LiCl·6H2O in I-4 was studied in r2SCAN+D3, where its mass density equals 1.72 g cm⁻³ and its E_hull (compound itself excluded from the hull) equals 35 meV atom⁻¹. Within PBE, Hg3Tl2Se4 in C2/c, #15 (compare: mixture) is found to have an equilibrium volume V0 (GGA-PBE) of 31.75 Å³/atom and a PBE formation energy of -0.276 eV/atom. As measured, Hg3Tl2Se4 (C2/c) has a volume of 27.26 Å³/atom (293 K, diffraction). Ba4Cd3O4S3 in R3m was studied in r2SCAN, where its magnetization M equals 0.00 μ_B/atom. TiHfZn2N4 in Pm, #6 was studied in HSE06, where its computed direct gap Eg^dir equals 2.78 eV, its mass density equals 7.54 g cm⁻³ and its E_hull (compound itself excluded from the hull) equals 38 meV atom⁻¹. BaCs4As2 in C2/c, #15 was studied in PBE, where its magnetization M equals 0.00 μ_B/atom. Within r2SCAN+U, Fe2SbO6 in C2, #5 is found to have a mass density of 5.70 g cm⁻³. WVSi in Pnma, #62 was studied in r2SCAN, where its V/N equals 13.7 Å³/atom. Within HSE06, Os2RaO6 in P-1, #2 is found to have a V/N of 12.9 Å³/atom. Na2Be4CP2 in I4/mmm was studied in r2SCAN+rVV10, where its mass density equals 2.35 g cm⁻³, its E_hull (compound itself excluded from the hull) equals 217 meV atom⁻¹ and its cohesive energy Ec equals 3.89 eV/atom. Within r2SCAN+rVV10, FeI2F in P42/mmc, #131 is found to have a maximum on-site magnetic moment of 3.64 μ_B, a magnetisation μ0M of 0.00 T and a ferromagnetic stabilization energy relative to the lowest competing magnetic order of -42 meV per magnetic atom. In3SbSeS2 in P3m1, #156 (start: HSE06) was studied in G₀W₀@HSE06, where its minimum direct G0W0 band gap (HSE06 starting point) equals 0.38 eV and its minimum direct gap minus fundamental gap (G0W0 on HSE06) equals 0.00 eV. CrMgO2 in I4/mcm, #140 was studied in r2SCAN+U, where its maximum on-site magnetic moment equals 2.81 μ_B, its magnetisation μ0M equals 0.00 T and its ferromagnetic stabilization energy relative to the lowest competing magnetic order equals -360 meV per magnetic atom. Within r2SCAN, VUN3 in Pnma, #62 is found to have a bulk modulus B of 253 GPa. Within r2SCAN+U, FeCdF4 in P21/c, #14 is found to have an E_form of -2.49 eV/atom. Within r2SCAN, Al7Cs3O12 in R3m, #160 is found to have a magnetization M of 0.00 μ_B/atom. SnMg2S4 in I-4, #82 was studied in r2SCAN, where its E_form equals -1.10 eV/atom.